Calculated properties

rocksalt aluminum arsenide, (001) slab, 10.5 Å thick
functional: r2SCAN+D4
near-Fermi-level density of states (DOS, window half-width ≈ 0.2 eV): 0.348 states/eV per atom

sudburyite (palladium antimonide) [No. 194], (10-10) slab, 10.6 Å thick
functional: LDA
near-Fermi-level density of states (DOS, window half-width ≈ 0.2 eV): 0.621 states/eV per atom

CsCl-type cerium monotelluride
functional: r2SCAN+D3(BJ)
near-Fermi-level density of states (DOS, window half-width ≈ 0.2 eV): 2.412 states/eV per atom
average Fermi velocity: 1.040 10⁵ m/s
spin polarisation in the vicinity of the Fermi level: 89.46 %
largest local spin magnetic moment μ_spin: 1.372 μB
lab value: CeTe (Fm-3m): ordered moment 0.3 μB (for Ce)

SnCuO2 [No. 99]
functional: LDA+U
near-Fermi-level density of states (DOS, window half-width ≈ 0.2 eV): 0.501 states/eV per atom
average Fermi velocity: 2.964 10⁵ m/s

L10 PdNi [P4/mmm], (110) surface, 9.4 Å film
functional: RPBE
near-Fermi-level density of states (DOS, window half-width ≈ 0.2 eV): 1.698 states/eV per atom
spin polarisation in the vicinity of the Fermi level: -75.88 %
largest local spin magnetic moment μ_spin: 0.964 μB

calcium monosilicide, thin (001)-oriented layer, around 10 angstroms thick, outermost calcium swapped out for strontium
functional: r2SCAN
remark: doubtful
near-Fermi-level density of states (DOS, window half-width ≈ 0.2 eV): 0.221 states/eV per atom

Ni3Al4 [No. 12], (001) slab, 13.7 Å thick
functional: PBEsol
remark: doubtful
near-Fermi-level density of states (DOS, window half-width ≈ 0.2 eV): 0.513 states/eV per atom

MnFePtGa [No. 216]
functional: PBEsol
near-Fermi-level density of states (DOS, window half-width ≈ 0.2 eV): 1.052 states/eV per atom
average Fermi velocity: 2.124 10⁵ m/s
spin polarisation in the vicinity of the Fermi level: -28.90 %
largest local spin magnetic moment μ_spin: 3.106 μB